DFT results

Calculations on cubic KBH4 (F-43m) (-2% uniaxial strain along [110]) with PBE (remark: doubtful) yield an electron band mass of 0.69 m_e.
Calculations on LiCa2LaTi4O12 (I4/mmm) (at 8 GPa) with PBE+U yield an electron band mass of 0.61 m_e.
Experiment gives unstrained Si (Fd-3m) an electron mass of 0.26 mₑ (a conductivity mass). Calculations on hexagonal diamond Si (P63/mmc) (+0.5% biaxial strain in the (10-10) plane) with SCC-DFTB (tight binding) yield an electron band mass of 0.10 m_e.
Calculations on SbBN2 (C2/m) (+2.4% biaxial strain in the (100) plane, other dimensions held) with rVV10 (remark: doubtful: the gap is so narrow that the bands may be inverted) yield an electron band mass of 0.54 m_e.
With r²SCAN+D3(BJ), we obtain for GeS2 (Ibam) (-1.2% biaxial strain in the (001) plane) an electron band mass of 0.61 m_e.
With PBE, we obtain for the aluminum nitride AlN (P63/mmc) (-0.75% uniaxial strain along [11-20]) (remark: doubtful) an electron band mass of 0.44 m_e.
Calculations on CsLaHf2O6 (P4/mmm) with PBE (remark: doubtful) yield an electron band mass of 0.59 m_e.
Calculations on the potassium copper sulfide K5CuS3 (P-62m) with r2SCAN yield an electron band mass of 0.34 m_e.